Simulation summary

With optB86b-vdW, we obtain for ordered Hf$_{0.5}$Zr$_{0.5}$NiCuAl [P$\bar{3}$m1] (2/2 superlattice) a theoretical band gap E$_{g}$ of 0.00 eV.
With HISS, we obtain for HfV3 [P4/nmm] an atomic volume of 15.6 A^3/atom.
With r2SCAN, we obtain for Al$_{2}$Pt$_{2}$Co [Imm2] a density ρ of 12.16 g/cc, a ⟨d$_{NN}$⟩ of 2.469 Å, a cell parameter a of 2.763 Å, a b-axis lattice constant of 3.685 Å, a lattice parameter c of 13.50 Å and an average bond length from Pt to its 12 closest atoms of 2.754 Å.
Calculations on ZnAuPd$_{2}$ [P4/mmm] with optB86b-vdW yield a mean density of states in a window of roughly ±0.4 eV centred on E$_{F}$ of 0.545 states/eV per atom.
Calculations on Co$_{2}$Ta [Fd$\bar{3}$m] with EAM (force field) yield an atomic volume of 13.0 A^3/atom. When Co2Ta (Fd-3m) is measured, the volume is 12.59 Å³/atom (diffraction).
With HSE06, we obtain for NiPt$_{2}$CoFe$_{2}$ [P4mm] a theoretical band gap E$_{g}$ of 0.00 eV.
Calculations on InTlSb$_{4}$ [P6/mmm] (2/2 superlattice) with LDA yield an atomic volume of 27.0 A^3/atom.
With HSE06, we obtain for cubic perovskite SrNbO3 [Pm-3m] a theoretical band gap E$_{g}$ of 0.00 eV.
Calculations on AlTlPSb [Pmm2] with PET-OMat-S+D3(BJ) (machine-learned potential) yield an incompressibility of 53 GPa.
With r2SCAN, we obtain for Zn$_{4}$RhCoMn$_{2}$ [P4/mmm] (1/1 superlattice) an atomic volume of 13.4 A^3/atom.
With r2SCAN, we obtain for ordered Zr$_{0.5}$Ti$_{0.5}$S [Pmmn] (2/2 superlattice) a mean density of states in a window of roughly ±0.4 eV centred on E$_{F}$ of 0.511 states/eV per atom.
Calculations on Pd2NiPtSi2 [P21/m] (2 + 2 superlattice) with HSE06 yield an atomic volume of 13.7 A^3/atom.